First-principles data

DFT (PBE) predicts that La₁₁Ni₄In₉ (Cmmm) has a magnetic moment per atom of 0.00 Bohr magnetons per atom.
WC predicts that LiMnF₃ (Pm3̄m) has a magnetic moment per atom of 0.00 Bohr magnetons per atom.
AM05 gives RuCoCuAl₃ (Amm2) a magnetic moment per atom of 0.05 Bohr magnetons per atom.
rVV10 predicts that LaVS4 (P2/m) has a magnetic moment per atom of 0.32 Bohr magnetons per atom.
DFT (PBEsol) gives FePdNi2 (R3m) a magnetic moment per atom of 1.05 Bohr magnetons per atom.
In the lab, Fe0.5Ni0.5 (alloy, Fm-3m) shows a saturation moment per atom of 1.69 μB (experimental value quoted from Swartzendruber et al.). DFT (PBE) gives NiFe (R3̄m) a magnetic moment per atom of 1.54 Bohr magnetons per atom.
AM05 gives Fe₃PtNi₄ (R3̄m) (biaxial ε_∥ = +2.25%, (0001) plane) a magnetic moment per atom of 1.35 Bohr magnetons per atom.
DFT-LDA gives VPt₂Te₆ (C2/m) a magnetic moment per atom of 0.21 Bohr magnetons per atom.